Simulation summary

PBE predicts that TiSiC2 (P3m1) (-3% uniaxial strain along [0001], other dimensions held) has a softest optical mode frequency at q = 0 (negative if unstable) of 102.8 1/cm, an average ε_∞ of 12.53 and a polarization-averaged long-wavelength refractive index of 3.539.
r²SCAN predicts that KGeAsCl₂ (No. 187) has a N(E) within ~0.2 eV of E_F of 1.149 states/eV per atom.
LDA gives CsKO (F-43m) (+1.6% biaxial strain in the (111) plane) (remark: without LO-TO splitting) a highest phonon wavenumber at q = 0 (without LO–TO splitting) of 209 1/cm.
PBEsol predicts that TaTiSi₂ (No. 65) (under biaxial strain of -0.8% in the (010) plane) has a N(E) within ~0.2 eV of E_F of 0.503 states/eV per atom.
r²SCAN+D3(BJ) predicts that Nb₃AlC₂ (No. 194) (under biaxial strain of +2% in the (0001) plane) has a N(E) within ~0.4 eV of E_F of 0.330 states/eV per atom.
PW91 gives Ni3B (R-3c) an E_f of -0.1 eV atom⁻¹. In the lab, Ni3B (orthorhombic, Pnma) shows a formation enthalpy of -88.9 kJ/mol (298 K).
HSEsol predicts that Pb₂TiSnO₆ (No. 123) has a calculated electronic band gap of 3.0 eV.
r²SCAN predicts that Cr3Ir (Pm-3n) (+1.6% uniaxial strain along [110], other dimensions held) has a mean nearest-neighbor separation of 2.371 Å, a min. Cr–1NN distance of 2.301 Å and a longest center-to-vertex distance in the Cr coordination polyhedron of 2.865 Å.
PET-MAD-S 1.6 (machine-learned potential) gives TiWAlC (No. 186) a volume per atom of 13 Å³ per atom.
PET-OMat-S+D3(BJ) (machine-learned potential) predicts that YGaAl₂N₄ (No. 156) (uniaxial strain ∥ [0001]: -2%) has a volume per atom of 12 Å³ per atom.
PBEsol predicts that lithium nitride hydride (No. 88) (under biaxial strain of -2% in the (100) plane) has a softest optical mode frequency at q = 0 (negative if unstable) of 162.8 1/cm, an average ε_∞ of 5.375 and a polarization-averaged long-wavelength refractive index of 2.318.
HSE06@PBE predicts that ordered In₀.₅Ga₀.₅S₀.₂₅Se₀.₇₅ (No. 156) (+1.5% strain along [11̄00], no Poisson relaxation) has a calculated electronic band gap of 0.9 eV.
r²SCAN+rVV10 predicts that ordered TiTa₀.₅Nb₀.₅Si₄ (No. 8) (uniaxial strain ∥ [001]: +1%) has a N(E) within ~0.4 eV of E_F of 0.372 states/eV per atom.
SevenNet-0 (machine-learned potential) predicts that ordered Si₀.₅Sn₀.₅ (No. 44) has an E_f of 0.2 eV atom⁻¹.
GFN1-xTB (tight binding) gives ordered In₀.₅Ga₀.₅P (No. 156) (under biaxial strain of +4.5% in the (0001) plane) (remark: without LO-TO splitting) a highest phonon wavenumber at q = 0 (without LO–TO splitting) of 350 1/cm. When unstrained In0.5Ga0.5P (alloy, F-43m) is measured, the highest zone-centre phonon is 372 cm⁻¹ (infrared transmission).
MACE-MPA-0 (machine-learned potential) gives ordered Sn₀.₈₁₂₅Si₀.₁₈₇₅ (No. 156) a softest optical mode frequency at q = 0 (negative if unstable) of 13.52 1/cm.
r²SCAN gives Ge₂Si (No. 119) (under biaxial strain of -2% in the (110) plane) a m_e* of 0.27 mₑ.
r²SCAN predicts that Ta₃CN₂ (No. 38) has a volume per atom of 12 Å³ per atom.
HSE06 gives ordered In₀.₄Ga₀.₄Al₀.₂As (No. 160) (R3m-type order, 14% pairs of dissimilar atoms) (remark: doubtful: it includes the strain energy of another functional's geometry) an E_rel (reference: R3m ordering, 43% unlike pairs) of -0.960 meV/atom.
PBE gives CaF2 (Fm-3m) (-0.75% uniaxial strain along [110]) (remark: without LO-TO splitting) a highest phonon wavenumber at q = 0 (without LO–TO splitting) of 310 1/cm. As measured, unstrained CaF2 (fluorite, Fm-3m) has a highest zone-centre phonon of 320 cm⁻¹ (Raman spectroscopy).
PBE predicts that HfSnO₄ (No. 31) (20 GPa) has a volume per atom of 12 Å³ per atom.
r²SCAN gives ordered TiSi₀.₅Ge₁.₅ (No. 5) a volume per atom of 15 Å³ per atom.
PET-OMat-S (machine-learned potential) gives a sheet of VSnS4 (+1% uniaxial strain in its plane, at right angles to a shortest lattice vector) a total energy per atom referenced to zero strain of 0.783 meV/atom and an in-plane uniaxial stress (+ tensile, − compressive) of 0.669 N/m.
PBE gives Zr₂N (No. 136) a volume per atom of 16 Å³ per atom.